Relaxed structures from a DFT study of Ag on Pb's site in PbTiO3 (P4mm)

They can include metastable forms and reference structures, such as a clean host or a free molecule. Learned potentials proposed many of the starting structures, and made any amorphous part.

A periodic cell (1 Ag, 36 O, 11 Pb and 12 Ti atoms, charge -1), relaxed in r2SCAN:
60
Lattice="7.6846 -3.8423 4.4826 3.8423 7.6846 -4.4826 -3.8423 7.6846 4.4826" pbc="T T T"
Ag 3.832 7.68 -4.396
O 3.838 5.708 -2.707
Ti 5.742 5.788 -2.337
O 1.896 1.898 -0.585
O 1.899 5.758 -0.577
O 5.786 5.76 -0.574
O 1.91 9.622 -0.58
Pb -0.006 3.808 0.111
Pb 3.845 3.845 0.085
Pb 7.735 3.847 0.105
Pb 0.005 7.689 0.088
Pb 3.852 7.702 0.102
Pb 7.697 7.683 0.095
Pb 3.825 11.534 0.101
Pb -0.009 11.563 0.125
O 3.85 1.937 1.648
O 5.753 -0.015 1.678
O 7.681 1.897 1.651
O 1.936 3.847 1.652
O 5.775 3.847 1.663
O -0.008 5.762 1.679
O 3.85 5.77 1.657
O 7.688 5.782 1.654
O 1.921 7.689 1.664
O 5.767 7.702 1.671
O -0.008 9.604 1.691
O 3.85 9.606 1.682
O 1.928 11.524 1.675
O 1.975 -0.004 1.767
O -0.002 1.968 1.759
O 9.538 3.844 1.78
Ti 1.901 1.899 2.119
Ti 5.766 1.919 2.104
Ti 9.626 1.942 2.142
Ti 9.631 5.744 2.138
Ti 1.918 5.758 2.104
Ti 5.778 5.767 2.103
Ti 1.918 9.613 2.127
Ti 5.784 9.626 2.137
O 5.79 -1.948 3.897
O 1.945 1.946 3.881
O 5.764 1.931 3.862
O -1.941 5.789 3.897
O 1.929 5.753 3.862
O 5.778 5.76 3.862
O 1.926 9.604 3.885
O 5.804 9.633 3.894
Pb 3.836 3.839 4.548
Pb -0.041 7.674 4.597
Pb 3.849 7.683 4.588
O 3.845 1.925 6.135
O 1.918 3.84 6.133
O 5.764 3.842 6.133
O 3.836 5.756 6.13
O 5.745 0.013 6.16
O 0.007 5.739 6.158
O 5.739 7.671 6.162
Ti 5.751 1.933 6.62
Ti 1.928 5.749 6.62
Ti 5.747 5.75 6.622

A periodic cell (1 Ag, 36 O, 11 Pb and 12 Ti atoms, charge +1), relaxed in r2SCAN with forces of up to 0.12 eV/Å left:
60
Lattice="7.6846 -3.8423 4.4826 3.8423 7.6846 -4.4826 -3.8423 7.6846 4.4826" pbc="T T T"
Ag 3.838 7.683 -3.149
O 3.846 5.725 -2.849
Ti 5.876 5.676 -2.412
O 5.821 5.742 -0.658
O 1.882 5.721 -0.648
O 1.891 9.661 -0.642
O 1.998 1.98 -0.541
Pb 7.705 3.844 0.003
Pb 3.876 3.875 -0.01
Pb 7.653 7.739 0.049
Pb 3.897 11.491 0.046
Pb -0.038 7.686 0.071
Pb 3.861 7.711 0.161
O 1.959 0 1.626
O 3.86 1.917 1.632
O -0.003 1.96 1.629
O 5.76 3.841 1.63
O 9.566 3.849 1.638
O 1.914 3.864 1.634
O 3.831 5.766 1.623
O 1.919 7.688 1.638
O 5.764 -0.005 1.668
O 7.674 1.919 1.658
O -0.013 5.763 1.658
O 7.663 5.758 1.667
O 5.751 7.687 1.661
O -0.003 9.604 1.662
O 3.847 9.599 1.66
O 1.919 11.512 1.663
Ti 9.516 1.823 2.083
Ti 5.763 1.923 2.095
Ti 2.02 2.022 2.051
Ti 5.734 5.743 2.104
Ti 1.897 5.777 2.086
Ti 9.506 5.869 2.088
Ti 1.911 9.592 2.109
Ti 5.781 9.619 2.199
O 1.972 1.966 3.807
O 1.927 5.771 3.845
O 5.702 -1.858 3.94
O 5.754 1.935 3.854
O -1.849 5.705 3.942
O 5.739 5.746 3.861
O 5.707 9.546 3.94
O 1.923 9.586 3.866
Pb 7.646 0.019 4.494
Pb 3.815 7.623 4.529
Pb 0.028 7.658 4.49
Pb 7.667 7.675 4.501
Pb 3.846 3.844 4.634
O 0.034 5.767 6.147
O 5.76 0.031 6.155
O 3.841 1.91 6.207
O 1.907 3.844 6.204
O 5.779 3.843 6.199
O 3.855 5.774 6.211
O 5.769 7.66 6.162
Ti 5.754 1.95 6.682
Ti 5.77 5.736 6.682
Ti 1.962 5.761 6.679

A periodic cell (1 Ag, 36 O, 11 Pb and 12 Ti atoms, atomic moments summing to 0.9 μB), relaxed in r2SCAN with forces of up to 0.14 eV/Å left:
60
Lattice="7.6846 -3.8423 4.4826 3.8423 7.6846 -4.4826 -3.8423 7.6846 4.4826" pbc="T T T"
Ag 3.842 7.681 -3.72
O 3.843 5.698 -2.793
Ti 5.817 5.726 -2.383
O 1.888 5.752 -0.615
O 5.81 5.753 -0.629
O 1.896 9.629 -0.622
O 1.951 1.942 -0.547
Pb 7.715 3.843 0.048
Pb 3.863 3.857 0.037
Pb -0.03 3.84 0.062
Pb -0.029 7.689 0.092
Pb 3.854 7.705 0.102
Pb 7.678 7.712 0.071
Pb -0.015 11.535 0.074
Pb 3.864 11.515 0.072
O 3.859 1.938 1.629
O 5.776 3.847 1.647
O 1.937 3.862 1.63
O 3.843 5.775 1.622
O 1.922 7.689 1.64
O 1.989 0 1.675
O 5.748 -0.013 1.682
O 7.677 1.9 1.661
O -0.001 1.984 1.676
O 9.542 3.844 1.678
O -0.013 5.76 1.675
O 7.675 5.779 1.66
O 5.759 7.698 1.651
O -0.007 9.608 1.685
O 3.849 9.595 1.657
O 1.935 11.513 1.67
Ti 5.764 1.922 2.101
Ti 9.565 1.881 2.115
Ti 1.966 1.969 2.071
Ti 1.91 5.77 2.093
Ti 5.754 5.76 2.099
Ti 9.564 5.812 2.106
Ti 1.919 9.599 2.12
Ti 5.777 9.617 2.177
O 1.969 1.964 3.827
O 1.941 5.755 3.85
O 5.736 -1.895 3.933
O 5.755 1.941 3.859
O -1.893 5.742 3.935
O 5.751 5.761 3.857
O 1.937 9.589 3.877
O 5.737 9.566 3.927
Pb 0.001 7.665 4.541
Pb 3.838 3.842 4.598
Pb 3.832 7.649 4.561
O 0.023 5.74 6.146
O 5.744 0.026 6.162
O 3.838 1.923 6.182
O 1.909 3.838 6.178
O 5.769 3.845 6.183
O 3.841 5.761 6.19
O 5.746 7.665 6.172
Ti 5.748 1.941 6.668
Ti 5.756 5.745 6.669
Ti 1.945 5.754 6.665

A periodic cell (1 Ag, 69 O, 22 Pb and 23 Ti atoms, charge -1), relaxed in r2SCAN:
115
Lattice="-11.5269 3.8423 0 0 -11.5269 4.4826 -3.8423 7.6846 8.9651" pbc="T T T"
Ag -11.537 3.839 0.072
O -3.846 -1.945 1.685
O -9.592 -0.004 1.688
O -5.756 -0.004 1.693
O -7.683 1.904 1.683
O -3.85 1.939 1.683
O -1.974 -0.002 1.782
O -11.53 1.876 1.78
O -9.564 3.842 1.772
Ti -9.608 -1.916 2.143
Ti -5.758 -1.923 2.134
Ti -5.766 1.922 2.134
Ti -1.898 -1.899 2.16
Ti -9.629 1.946 2.157
Ti -1.901 1.898 2.154
O -9.641 -5.793 3.912
O -5.766 -5.763 3.901
O -1.927 -5.759 3.9
O -9.604 -1.913 3.899
O -5.758 -1.918 3.893
O -1.931 -1.93 3.928
O -9.597 1.916 3.925
O -5.765 1.925 3.895
O -1.93 1.934 3.924
O -9.601 5.771 3.919
Pb -7.748 -7.688 4.611
Pb -3.849 -7.695 4.6
Pb -11.532 -3.898 4.608
Pb -7.697 -3.848 4.596
Pb -3.844 -3.84 4.589
Pb -11.527 0.001 4.586
Pb -7.686 0.01 4.587
Pb -3.834 0.008 4.585
Pb -11.526 3.85 4.593
Pb -3.844 3.844 4.594
Pb -7.689 3.853 4.597
O -5.777 -7.682 6.167
O -1.94 -7.683 6.161
O -3.848 -5.761 6.162
O -7.688 -5.743 6.161
O -9.593 -3.838 6.161
O -5.764 -3.835 6.162
O -1.925 -3.843 6.167
O -11.528 -1.927 6.167
O -7.685 -1.914 6.161
O -3.843 -1.919 6.166
O -9.605 0 6.168
O -5.764 0.006 6.165
O -11.527 1.92 6.171
O -7.685 1.922 6.174
O -3.845 1.923 6.173
O -13.451 3.846 6.174
O -9.606 3.843 6.178
O -5.761 3.848 6.182
O -11.531 5.768 6.181
O -7.684 5.769 6.186
O -13.457 7.691 6.186
O -11.533 -5.722 6.251
Ti -9.634 -5.786 6.634
Ti -5.774 -5.763 6.608
Ti -1.921 -5.771 6.609
Ti -9.609 -1.925 6.614
Ti -5.765 -1.912 6.611
Ti -1.921 -1.919 6.614
Ti -9.607 1.92 6.625
Ti -5.764 1.927 6.63
Ti -13.452 5.769 6.636
Ti -9.607 5.764 6.638
Ti -5.751 5.779 6.641
O -5.775 -5.765 8.368
O -13.45 -1.93 8.369
O -9.607 -1.93 8.375
O -5.769 -1.918 8.369
O -13.449 1.919 8.372
O -9.611 1.914 8.383
O -5.769 1.915 8.386
O -13.448 5.757 8.391
O -9.609 5.756 8.392
O -5.73 5.795 8.396
O -13.479 9.635 8.394
Pb -11.537 -3.846 9.081
Pb -7.693 -3.848 9.076
Pb -3.848 -3.842 9.055
Pb -11.534 -0.007 9.076
Pb -7.683 -0.009 9.085
Pb -3.844 0.01 9.08
Pb -11.536 3.834 9.086
Pb -7.678 3.845 9.087
Pb -3.844 3.901 9.1
Pb -11.529 7.691 9.089
Pb -7.628 7.685 9.098
O -3.844 -5.76 10.632
O -5.767 -3.844 10.63
O -3.846 -1.921 10.629
O -13.451 0 10.631
O -9.611 -3.844 10.656
O -11.535 -1.916 10.664
O -7.683 -1.924 10.664
O -9.609 -0.006 10.65
O -5.762 -0.007 10.66
O -11.538 1.913 10.663
O -7.691 1.91 10.655
O -3.845 1.925 10.658
O -13.455 3.836 10.664
O -9.613 3.832 10.652
O -5.781 3.835 10.653
O -11.527 5.756 10.651
Ti -13.463 -1.907 11.123
Ti -9.61 -1.926 11.116
Ti -5.752 -1.936 11.12
Ti -13.467 1.907 11.123
Ti -9.614 1.913 11.111
Ti -5.766 1.921 11.108
O -5.738 -1.957 12.873
O -9.61 -1.925 12.87

A periodic cell (1 Ag, 69 O, 22 Pb and 23 Ti atoms, charge +1), relaxed in r2SCAN:
115
Lattice="-11.5269 3.8423 0 0 -11.5269 4.4826 -3.8423 7.6846 8.9651" pbc="T T T"
Ag -11.521 3.85 1.352
O -11.523 1.889 1.643
O -9.56 3.849 1.648
O -3.861 -1.915 1.673
O -9.609 -0.02 1.682
O -5.757 0.011 1.677
O -1.953 0.009 1.651
O -7.662 1.93 1.678
O -3.849 1.926 1.682
Ti -2.014 -2.016 2.094
Ti -9.615 -1.95 2.138
Ti -5.787 -1.904 2.126
Ti -9.509 1.83 2.1
Ti -5.755 1.932 2.142
Ti -2.002 2.032 2.114
O -1.952 -1.951 3.845
O -9.571 1.893 3.85
O -5.76 -5.764 3.901
O -1.905 -5.777 3.894
O -9.612 -1.931 3.896
O -5.77 -1.913 3.886
O -5.759 1.928 3.898
O -1.946 1.967 3.864
O -9.556 5.797 3.86
O -9.54 -5.706 3.974
Pb -7.67 -7.673 4.518
Pb -3.862 -7.641 4.538
Pb -11.519 -3.823 4.523
Pb -7.643 -3.799 4.554
Pb -3.843 -3.828 4.585
Pb -11.516 0.01 4.577
Pb -7.666 0.007 4.603
Pb -3.843 0.013 4.589
Pb -7.653 3.862 4.608
Pb -3.84 3.879 4.63
Pb -11.516 3.855 4.669
O -11.518 -5.719 6.14
O -5.755 -7.678 6.164
O -1.905 -7.653 6.168
O -7.65 -5.758 6.17
O -3.822 -5.754 6.162
O -9.602 -3.81 6.174
O -5.752 -3.835 6.166
O -1.911 -3.825 6.154
O -11.516 -1.907 6.161
O -7.681 -1.909 6.181
O -3.835 -1.911 6.159
O -9.603 0.016 6.171
O -5.752 0.005 6.171
O -11.521 1.935 6.16
O -7.681 1.928 6.187
O -3.835 1.927 6.184
O -13.438 3.849 6.16
O -9.6 3.846 6.165
O -5.758 3.846 6.201
O -11.521 5.764 6.169
O -7.673 5.764 6.195
O -13.438 7.688 6.201
Ti -5.72 -5.757 6.627
Ti -9.493 -5.657 6.592
Ti -1.902 -5.723 6.622
Ti -9.602 -1.888 6.638
Ti -5.755 -1.919 6.629
Ti -1.926 -1.918 6.627
Ti -9.598 1.92 6.637
Ti -5.757 1.92 6.638
Ti -13.451 5.774 6.638
Ti -9.587 5.774 6.627
Ti -5.746 5.77 6.707
O -5.733 -5.754 8.383
O -13.442 -1.893 8.377
O -9.607 -1.904 8.395
O -5.741 -1.928 8.385
O -13.455 1.914 8.38
O -9.607 1.928 8.394
O -5.753 1.918 8.397
O -13.448 5.762 8.396
O -9.597 5.773 8.386
O -5.818 5.71 8.452
O -13.378 9.549 8.452
Pb -7.72 3.803 9.032
Pb -3.84 3.825 9
Pb -11.495 7.653 9.022
Pb -7.674 7.695 8.997
Pb -11.532 -3.815 9.091
Pb -7.645 -3.833 9.102
Pb -3.834 -3.844 9.146
Pb -11.544 0.001 9.107
Pb -7.672 -0.026 9.094
Pb -3.841 -0.04 9.091
Pb -11.548 3.811 9.093
O -3.84 1.916 10.646
O -5.753 3.82 10.644
O -11.534 5.763 10.649
O -3.834 -5.774 10.723
O -9.601 -3.841 10.665
O -5.77 -3.847 10.716
O -11.525 -1.922 10.677
O -7.675 -1.922 10.677
O -3.836 -1.916 10.719
O -13.429 -0.002 10.722
O -9.602 0.004 10.669
O -5.757 -0.017 10.674
O -11.53 1.922 10.681
O -7.68 1.918 10.659
O -13.447 3.826 10.677
O -9.606 3.847 10.654
Ti -9.598 -1.915 11.107
Ti -9.605 1.93 11.104
Ti -5.757 1.89 11.1
Ti -13.447 -1.912 11.189
Ti -5.745 -1.938 11.184
Ti -13.452 1.905 11.194
O -9.6 -1.917 12.869
O -5.815 -1.866 12.929

The host's own cell (3 O, 1 Pb and 1 Ti atoms), relaxed in HSE06 with the lattice held:
5
Lattice="3.8423 0 0 0 3.8423 0 0 0 4.4826" pbc="T T T"
Pb 0 0 0.137
O 1.921 0 1.679
O 0 1.921 1.679
Ti 1.921 1.921 2.142
O 1.921 1.921 3.861

A periodic cell (1 Ag, 36 O, 11 Pb and 12 Ti atoms, charge +1), relaxed in HSE06:
60
Lattice="7.6846 -3.8423 4.4826 3.8423 7.6846 -4.4826 -3.8423 7.6846 4.4826" pbc="T T T"
Ag 3.839 7.683 -3.1
O 3.841 5.744 -2.843
Ti 5.876 5.672 -2.407
O 1.871 5.717 -0.672
O 5.827 5.729 -0.69
O 1.88 9.662 -0.671
O 1.988 1.97 -0.581
Pb 7.712 3.845 0.036
Pb 3.879 3.881 0.03
Pb -0.032 7.686 0.118
Pb 7.648 7.741 0.087
Pb -0.02 11.52 0.056
Pb 3.901 11.49 0.084
Pb 3.861 7.709 0.194
O 1.94 -0.001 1.625
O -0.005 1.94 1.63
O 3.856 1.919 1.625
O 5.759 3.844 1.625
O 9.585 3.846 1.641
O 1.917 3.862 1.628
O 3.836 5.767 1.624
O 1.924 7.686 1.643
O 5.763 -0.002 1.657
O 7.673 1.921 1.653
O -0.007 5.762 1.659
O 7.667 5.757 1.661
O 5.756 7.688 1.657
O -0.003 9.603 1.664
O 3.846 9.601 1.657
O 1.918 11.512 1.659
Ti 9.509 1.82 2.098
Ti 5.76 1.925 2.099
Ti 2.021 2.025 2.055
Ti 5.74 5.744 2.111
Ti 1.901 5.772 2.096
Ti 9.504 5.868 2.098
Ti 1.91 9.593 2.116
Ti 5.782 9.621 2.198
O 5.755 1.929 3.819
O 1.979 1.973 3.774
O 5.746 5.749 3.829
O 1.928 5.768 3.816
O 1.923 9.593 3.835
O 5.709 -1.859 3.896
O -1.854 5.712 3.902
O 5.715 9.552 3.902
Pb 7.645 0.015 4.527
Pb 0.023 7.66 4.518
Pb 3.811 7.626 4.565
Pb 3.849 3.844 4.666
O 5.761 0.023 6.15
O 0.027 5.767 6.139
O 3.842 1.91 6.197
O 1.908 3.844 6.194
O 5.776 3.84 6.196
O 3.85 5.774 6.199
O 5.767 7.664 6.157
Ti 5.758 1.945 6.68
Ti 5.767 5.737 6.681
Ti 1.957 5.764 6.672

A periodic cell (1 Ag, 36 O, 11 Pb and 12 Ti atoms, charge -1), relaxed in HSE06:
60
Lattice="7.6846 -3.8423 4.4826 3.8423 7.6846 -4.4826 -3.8423 7.6846 4.4826" pbc="T T T"
Ag 3.832 7.68 -4.388
O 3.837 5.707 -2.713
Ti 5.739 5.791 -2.329
O 1.893 1.894 -0.618
O 1.899 5.756 -0.604
O 5.783 5.758 -0.606
O 1.909 9.621 -0.607
Pb -0.008 3.805 0.148
Pb 3.843 3.842 0.122
Pb 7.737 3.845 0.143
Pb 0.003 7.692 0.118
Pb 3.85 7.703 0.132
Pb 7.697 7.682 0.126
Pb 3.827 11.531 0.132
Pb -0.006 11.566 0.157
O 3.849 1.934 1.645
O 1.933 3.848 1.649
O 5.756 -0.014 1.674
O 7.681 1.898 1.651
O 5.775 3.847 1.66
O -0.007 5.763 1.678
O 3.851 5.77 1.652
O 7.687 5.782 1.652
O 1.921 7.689 1.659
O 5.769 7.7 1.666
O -0.008 9.605 1.69
O 3.85 9.606 1.677
O 1.928 11.524 1.671
O 1.975 -0.003 1.754
O -0.004 1.97 1.751
O 9.541 3.844 1.768
Ti 1.896 1.896 2.129
Ti 5.765 1.921 2.112
Ti 1.92 5.759 2.113
Ti 5.779 5.767 2.115
Ti 1.919 9.613 2.135
Ti 5.782 9.623 2.141
Ti 9.628 1.949 2.156
Ti 9.633 5.742 2.151
O 5.766 1.93 3.83
O 1.931 5.752 3.829
O 5.777 5.762 3.833
O 5.79 -1.949 3.859
O 1.944 1.943 3.85
O -1.943 5.789 3.863
O 1.925 9.605 3.851
O 5.804 9.633 3.858
Pb 3.838 3.839 4.577
Pb -0.043 7.674 4.634
Pb 3.847 7.687 4.62
O 3.844 1.929 6.132
O 1.923 3.84 6.132
O 5.763 3.843 6.135
O 3.836 5.755 6.131
O 5.746 0.013 6.155
O 0.006 5.738 6.153
O 5.741 7.673 6.159
Ti 5.752 1.932 6.628
Ti 1.927 5.75 6.624
Ti 5.749 5.753 6.632

A periodic cell (1 Ag, 36 O, 11 Pb and 12 Ti atoms, net moment 1 μB), relaxed in HSE06 with forces of up to 0.17 eV/Å left:
60
Lattice="7.6846 -3.8423 4.4826 3.8423 7.6846 -4.4826 -3.8423 7.6846 4.4826" pbc="T T T"
Ag 3.836 7.681 -3.681
O 3.837 5.696 -2.805
Ti 5.808 5.727 -2.375
O 1.897 5.753 -0.652
O 5.79 5.755 -0.661
O 1.906 9.624 -0.657
O 1.936 1.926 -0.6
Pb -0.026 3.838 0.091
Pb 7.712 3.842 0.082
Pb 3.859 3.852 0.085
Pb -0.028 7.691 0.122
Pb 3.854 7.706 0.136
Pb 7.68 7.708 0.11
Pb -0.021 11.533 0.102
Pb 3.865 11.521 0.117
O 3.85 1.933 1.631
O 5.766 3.846 1.64
O 1.927 3.854 1.63
O 3.844 5.77 1.624
O 1.922 7.685 1.64
O 5.761 7.692 1.65
O 1.983 -0.002 1.668
O 5.756 -0.007 1.673
O 7.674 1.91 1.651
O -0.006 1.985 1.669
O 9.539 3.842 1.673
O -0.007 5.766 1.669
O 7.674 5.773 1.651
O -0.006 9.6 1.677
O 3.846 9.6 1.655
O 1.925 11.515 1.657
Ti 5.76 1.923 2.11
Ti 9.562 1.879 2.117
Ti 1.96 1.963 2.085
Ti 1.914 5.766 2.101
Ti 5.754 5.758 2.109
Ti 9.562 5.806 2.112
Ti 1.917 9.598 2.119
Ti 5.776 9.617 2.162
O 5.754 1.938 3.827
O 1.95 1.952 3.8
O 1.939 5.759 3.817
O 5.746 5.756 3.826
O 1.93 9.591 3.836
O 5.755 -1.908 3.881
O -1.908 5.757 3.881
O 5.753 9.586 3.874
Pb 3.839 3.845 4.619
Pb -0.004 7.669 4.577
Pb 3.826 7.655 4.597
O 0.013 5.747 6.144
O 5.749 0.017 6.152
O 3.841 1.92 6.166
O 1.915 3.84 6.165
O 5.765 3.842 6.166
O 3.84 5.759 6.169
O 5.749 7.669 6.158
Ti 5.754 1.938 6.65
Ti 1.94 5.758 6.65
Ti 5.756 5.748 6.654

The host's own cell (3 O, 1 Pb and 1 Ti atoms), relaxed in DD-RSH-CAM with the lattice held:
5
Lattice="3.8423 0 0 0 3.8423 0 0 0 4.4826" pbc="T T T"
Pb 0 0 0.153
O 1.921 0 1.679
O 0 1.921 1.679
Ti 1.921 1.921 2.141
O 1.921 1.921 3.846

A periodic cell (1 Ag, 36 O, 11 Pb and 12 Ti atoms, charge +1), relaxed in DD-RSH-CAM with forces of up to 0.13 eV/Å left:
60
Lattice="7.6846 -3.8423 4.4826 3.8423 7.6846 -4.4826 -3.8423 7.6846 4.4826" pbc="T T T"
Ag 3.838 7.683 -3.07
O 3.84 5.752 -2.835
Ti 5.874 5.67 -2.411
O 1.867 5.712 -0.688
O 5.83 5.723 -0.707
O 1.875 9.667 -0.687
O 1.991 1.974 -0.593
Pb 3.88 3.883 0.043
Pb 7.711 3.845 0.052
Pb -0.04 3.858 0.059
Pb -0.033 7.685 0.135
Pb 7.647 7.744 0.099
Pb -0.02 11.519 0.071
Pb 3.902 11.488 0.097
Pb 3.86 7.71 0.213
O 1.931 -0.002 1.63
O -0.005 1.932 1.636
O 3.857 1.922 1.623
O 5.761 3.846 1.625
O 9.593 3.847 1.649
O 1.92 3.863 1.627
O 3.839 5.771 1.626
O 1.926 7.687 1.645
O 5.761 -0.003 1.653
O 7.673 1.919 1.651
O -0.006 5.762 1.658
O 7.668 5.762 1.657
O 5.755 7.69 1.657
O -0.003 9.604 1.665
O 3.847 9.599 1.658
O 1.921 11.511 1.657
Ti 2.022 2.025 2.049
Ti 9.507 1.819 2.094
Ti 5.761 1.924 2.094
Ti 5.744 5.746 2.109
Ti 1.902 5.771 2.093
Ti 9.504 5.869 2.094
Ti 1.909 9.594 2.115
Ti 5.782 9.621 2.199
O 5.757 1.927 3.801
O 1.982 1.976 3.754
O 5.75 5.75 3.814
O 1.926 5.769 3.8
O 1.922 9.595 3.821
O 5.706 -1.857 3.882
O -1.851 5.709 3.889
O 5.714 9.551 3.891
Pb 0.023 7.66 4.531
Pb 3.809 7.624 4.578
Pb 3.849 3.843 4.685
O 5.76 0.023 6.147
O 0.025 5.763 6.136
O 3.842 1.912 6.198
O 1.908 3.842 6.195
O 5.777 3.84 6.198
O 3.848 5.773 6.2
O 5.764 7.664 6.156
Ti 5.759 1.943 6.678
Ti 5.766 5.739 6.68
Ti 1.953 5.763 6.67

A periodic cell (1 Ag, 36 O, 11 Pb and 12 Ti atoms, charge -1), relaxed in DD-RSH-CAM with forces of up to 0.13 eV/Å left:
60
Lattice="7.6846 -3.8423 4.4826 3.8423 7.6846 -4.4826 -3.8423 7.6846 4.4826" pbc="T T T"
Ag 3.832 7.68 -4.376
O 3.837 5.704 -2.715
Ti 5.736 5.793 -2.33
O 1.895 1.896 -0.635
O 1.899 5.757 -0.618
O 5.782 5.758 -0.62
O 1.91 9.62 -0.621
Pb 3.842 3.842 0.139
Pb 0.003 7.692 0.134
Pb 3.85 7.703 0.144
Pb 7.696 7.681 0.143
Pb 3.827 11.532 0.149
Pb -0.007 3.803 0.165
Pb 7.738 3.846 0.161
Pb -0.006 11.569 0.174
O 3.849 1.934 1.647
O 1.934 3.848 1.65
O 5.757 -0.012 1.675
O 7.681 1.899 1.654
O 5.774 3.847 1.66
O -0.005 5.764 1.677
O 3.852 5.77 1.652
O 7.687 5.781 1.654
O 1.922 7.689 1.66
O 5.769 7.698 1.666
O -0.007 9.606 1.689
O 3.849 9.606 1.677
O 1.928 11.524 1.673
O 1.979 -0.003 1.753
O -0.004 1.975 1.75
O 9.539 3.844 1.765
Ti 1.894 1.894 2.128
Ti 5.765 1.921 2.11
Ti 9.635 5.739 2.15
Ti 1.92 5.759 2.111
Ti 5.779 5.766 2.113
Ti 1.919 9.613 2.133
Ti 5.781 9.621 2.137
Ti 9.63 1.952 2.155
O 5.787 -1.948 3.841
O 1.944 1.943 3.837
O 5.765 1.93 3.815
O -1.94 5.787 3.845
O 1.932 5.751 3.814
O 5.775 5.761 3.817
O 1.925 9.604 3.837
O 5.801 9.631 3.84
Pb 3.837 3.839 4.592
Pb 3.848 7.688 4.639
Pb -0.045 7.674 4.652
O 3.844 1.93 6.136
O 1.925 3.839 6.136
O 5.761 3.844 6.139
O 3.837 5.755 6.136
O 5.747 0.012 6.156
O 0.005 5.739 6.154
O 5.742 7.675 6.16
Ti 5.754 1.93 6.623
Ti 1.925 5.751 6.62
Ti 5.751 5.755 6.628

A periodic cell (1 Ag, 36 O, 11 Pb and 12 Ti atoms, net moment 1 μB), relaxed in DD-RSH-CAM with forces of up to 0.11 eV/Å left:
60
Lattice="7.6846 -3.8423 4.4826 3.8423 7.6846 -4.4826 -3.8423 7.6846 4.4826" pbc="T T T"
Ag 3.837 7.682 -3.599
O 3.837 5.693 -2.797
Ti 5.81 5.724 -2.38
O 1.891 5.747 -0.668
O 5.796 5.749 -0.677
O 1.898 9.628 -0.671
O 1.935 1.927 -0.614
Pb -0.023 3.832 0.106
Pb 7.716 3.841 0.095
Pb 3.86 3.857 0.093
Pb -0.023 7.688 0.14
Pb 7.672 7.711 0.123
Pb -0.017 11.541 0.116
Pb 3.864 11.516 0.126
Pb 3.852 7.704 0.151
O 3.853 1.936 1.628
O 7.673 1.905 1.649
O 5.765 3.848 1.638
O 1.934 3.856 1.63
O 3.845 5.772 1.626
O 7.673 5.777 1.65
O 1.925 7.686 1.643
O 1.989 -0.002 1.673
O 5.754 -0.009 1.668
O -0.006 1.989 1.677
O 9.534 3.843 1.681
O -0.007 5.763 1.668
O 5.758 7.694 1.651
O -0.006 9.602 1.675
O 3.847 9.599 1.655
O 1.93 11.514 1.657
Ti 5.76 1.923 2.103
Ti 9.559 1.876 2.113
Ti 1.963 1.966 2.08
Ti 1.913 5.766 2.098
Ti 5.755 5.759 2.104
Ti 9.56 5.81 2.11
Ti 1.917 9.599 2.117
Ti 5.778 9.618 2.163
O 5.755 1.935 3.809
O 1.955 1.956 3.784
O 1.939 5.758 3.803
O 5.751 5.756 3.809
O 1.93 9.594 3.822
O 5.753 -1.906 3.865
O -1.907 5.756 3.865
O 5.754 9.587 3.862
Pb 3.841 3.844 4.639
Pb -0.011 7.669 4.582
Pb 3.823 7.654 4.608
O 5.744 0.018 6.147
O 0.015 5.743 6.142
O 3.839 1.919 6.161
O 1.913 3.839 6.16
O 5.767 3.842 6.162
O 3.839 5.762 6.165
O 5.745 7.667 6.156
Ti 5.752 1.939 6.648
Ti 1.94 5.755 6.647
Ti 5.754 5.745 6.653
